First-principles data

| formula | symmetry | case | theory | remark | result | expt. |
|---|---|---|---|---|---|---|
| magnesium metasilicate | Ibam, No. 72 | - | SevenNet-l3i5+D3(BJ) (machine-learned potential) | - | energy of formation -2.80 eV per atom | MgSiO3 (enstatite, Pbca): formation enthalpy = -1548.9 kJ/mol (298 K) |
| CuAu-ordered GaAlN2 | P-4m2 | - | PBE | - | energy relative to the Pmn21 structure 9.46 meV/atom | - |
| KAgPdBr4 | Pmmm | - | PET-MAD-S 1.6 (machine-learned potential) | without LO-TO splitting | top optical phonon 250 cm⁻¹ | - |
| ordered Hg₀.₅Zn₀.₅S | P3m1, No. 156 | uniaxial strain ε = -0.8% along [0001] | PBE | - | volume 23.3 Å³ per atom | - |
| 14H-SiC | P3m1 | -1.6% uniaxial strain along [1-100] | r2SCAN | - | mean transverse strain 0.227 % | - |
| HfWTi₂O₈ | Cmmm, No. 65 | - | rSCAN | - | computed band gap 0.00 eV | - |
| chalcopyrite copper aluminium disulphide | - | - | PET-OMAD-S (machine-learned potential) | - | volume 18.0 Å³ per atom | volume = 18.57 Å³/atom (diffraction) |
| niobium(III) nitride | Fm-3m, No. 225 | at a pressure of 9 GPa | PBE | - | volume 10.5 Å³ per atom | NbN (Fm-3m) at ambient pressure: volume = 10.47 Å³/atom (diffraction) |
| Ta2CoNiSi2 | R3m | - | PBEsol | - | energy of formation -0.53 eV per atom | - |
| WV₇N₈ | P-3m1, No. 164 | - | PBEsol | - | density 7.841 g/cm³; mean distance to the nearest neighbour 2.055 Å; lattice constant a 5.470 Å; lattice constant c 5.332 Å; mean distance from the V site to its 6 nearest neighbours 2.062 Å | - |
| Zn2SSe | Cm | - | Stillinger-Weber (force field) | - | volume 21.4 Å³ per atom | - |
| NiAs-type RhBi | P6₃/mmc, No. 194 | - | PBE | - | resistivity times mean free path, ρλ (in the basal plane) 8.650 10⁻¹⁶ Ω m²; resistivity times mean free path, ρλ (along c) 11.10 10⁻¹⁶ Ω m² | - |
| SnPbZr₂O₆ | Pmm2, No. 25 | - | LDA | - | hole mass (harmonic mean over directions) 0.526 m_e | - |
| TiTaO₄ | Cmmm, No. 65 | at a pressure of 5 GPa | PBEsol | - | density of states within about 0.2 eV of the Fermi level 0.564 states/eV per atom; spin polarisation near the Fermi level 22.74 %; largest spin moment on one atom 0.235 μB | - |
| ordered Mg₀.₅Zn₀.₅O | Cm, No. 8 | - | r2SCAN | - | volume 11.8 Å³ per atom | - |
| In₅GaTe₂Se₄ | - | sheet, in-plane strain: +3%, biaxial | revPBE | - | hole mass (harmonic mean over directions) 2.353 m_e | - |